Computed values

We ran HSE06 on huebnerite WMnO₄ (spins antiparallel between neighbouring (100) planes) and found that its total magnetic moment per atom is 0.0 μ_B/atom.
We ran PBE+D3(BJ) on trigonal Hf₃S₄Se₂ (space group P3̄m1) (+1% (0001) biaxial strain) and found that its unit-cell parameter a is 3.674 angstrom, its lattice parameter c is 17.53 angstrom, its volumetric mass density is 6.661 g cm⁻³, its mean nearest-neighbor separation is 2.587 angstrom, its smallest first-neighbour distance of selenium is 2.657 angstrom and its longest Se–neighbour distance in the first coordination sphere is 2.657 angstrom.
We ran LDA on YSi2 (space group P6/mmm) and found that its density of states N(E) averaged over approximately E_F ± 0.2 eV is 0.603 states/eV per atom.
When tetragonal InH₂F (space group P4/mmm) ((001)-plane biaxial strain: -1.5%, cell clamped out of plane) is calculated with rSCAN, the density of states N(E) averaged over approximately E_F ± 0.2 eV is 0.056 states/eV per atom.
When Fe0.5Ni0.5 (alloy, Fm-3m) is measured, the saturation moment per atom is 1.69 μB (experimental value quoted from Swartzendruber et al.). We ran PBE on NiFe (space group P-6m2) and found that its total magnetic moment per atom is 1.6 μ_B/atom.
When HfSi3O8 (space group C2/m) (on the lattice of GeSi3O8) is calculated with LDA, the theoretical band gap is 3.5 eV.
When hexagonal Co₃Hf₃Ge₂Si (space group P6̄) is calculated with SevenNet-l3i5 (machine-learned potential), the cell volume per atom is 15 Å3/atom.
We ran LDA on orthorhombic Zn₂CdMgO₄ (space group Pmm2) (-2% (100) biaxial strain) (remark: doubtful) and found that its hole effective mass (harmonic mean over directions) is 0.593 mₑ.
We ran PBE on c-BAs (+1% (001) biaxial strain) and found that its lowest zone-center optical phonon frequency (negative if imaginary) is 667.9 cm^-1 and its average ε_∞ is 9.940.
We ran PBEsol on rhombohedral NbTaLi₂O₆ (space group R3̄) (ε = +3% along [112̄0], all other strain components zero) and found that its mean nearest-neighbor separation is 1.993 angstrom, its smallest first-neighbour distance of niobium is 1.975 angstrom and its longest Nb–neighbour distance in the first coordination sphere is 2.001 angstrom.
We ran PBEsol on MnPtAs (space group F-43m) (spins alternating (001) planes) and found that its volumetric mass density is 10.31 g cm⁻³ and its mean nearest-neighbor separation is 2.572 angstrom.
When GaAl2As3 (space group P3m1) (+1% biaxial strain in the (0001) plane) is calculated with GFN1-xTB (tight binding), the cell volume per atom is 23 Å3/atom.
When half-Heusler ScAuSn (space group F-43m) is calculated with PET-MAD-S 1.6 (machine-learned potential), the bulk modulus K is 93 GPa.
When orthorhombic NiCo₃B₂ (space group Fmm2) (+1.5% [010] uniaxial strain) is calculated with PBE, the density of states N(E) averaged over approximately E_F ± 0.2 eV is 1.179 states/eV per atom, the DOS spin polarization near E_F is -51.34 %, the maximum local spin moment is 0.868 μB, the E(ε) − E(0) is 1.449 meV atom⁻¹ and the tension-positive uniaxial stress is 4.108 GPa.
When monoclinic Ge₃Si₃N₈ (space group Pm) ((100)-plane biaxial strain: +3%, cell clamped out of plane) is calculated with optB88-vdW, the theoretical band gap is 2.3 eV.
When monoclinic BiCaO₃ (space group P2₁/c) is calculated with MACE-MPA-0 (machine-learned potential), the cell volume per atom is 15 Å3/atom.